Computed values

MgMn2O4 (Fddd) | DFT-PBE | lattice constant a 8.056 Å | lattice constant b 8.154 Å | lattice constant c 9.526 Å | density 4.207 g/cm³ | mean distance to the nearest neighbour 1.932 Å
molybdenum gallium phosphide Mo$_6$GaP (Pm-3) | DFT-PBE | density of states within about 0.2 eV of the Fermi level 0.441 states/eV per atom
potassium lanthanum ruthenium oxide KLaRu$_2$O$_6$ (Imm2) | DFT-HSE06 (remark: doubtful: a missing or small moment may come from starting with too little spin, or none) | largest spin moment on one atom 0.003 μB
Nb4S3Se4Te (P3m1) | rev-vdW-DF2 | density of states within about 0.4 eV of the Fermi level 0.783 states/eV per atom
lithium chromium sulfide LiCrS$_2$ (C2/m) | DFT-PBEsol | mean distance from the Cr site to its 6 nearest neighbours 2.378 Å
cobalt nickel silicide Co$_2$NiSi$_6$ (I4/mmm) | GFN1-xTB (tight binding) | lowest optical phonon at the zone centre (negative if imaginary) 47.59 cm⁻¹
indium aluminum oxide InAlO$_3$ (R32), -1.5% biaxial strain in the (0001) plane | HSE06@PBE | calculated smallest direct gap 4.709 eV
wurtzite AlSb (P63mc), +2.4% biaxial strain in the (11-20) plane | DFT-PBE | lattice constant a 4.460 Å | lattice constant c 7.407 Å | density 3.946 g/cm³ | mean distance to the nearest neighbour 2.714 Å | shortest distance from Al to its first shell of neighbours 2.714 Å | longest distance from Al to its first shell of neighbours 2.755 Å [experiment: unstrained AlSb (zincblende, F-43m): density 4.22 g/cm³]
Ba2GeTe3 (P-3m1) | DFT-PBE | hole mass (harmonic mean over directions) 1.891 m_e
bcc Fe | optB88-vdW | volume 11.2 Å³ per atom [experiment: volume 11.64 Å³/atom (10 K, diffraction)]
gallium aluminum nitride GaAlN$_2$ (P3m1), +1% biaxial strain in the (0001) plane | DFT-PBEsol | energy relative to the unstrained cell 2.947 meV/atom | mean in-plane stress, positive in tension 4.252 GPa
ScInSe$_2$Te, ultrathin sheet | revPBE | calculated band gap 0.40 eV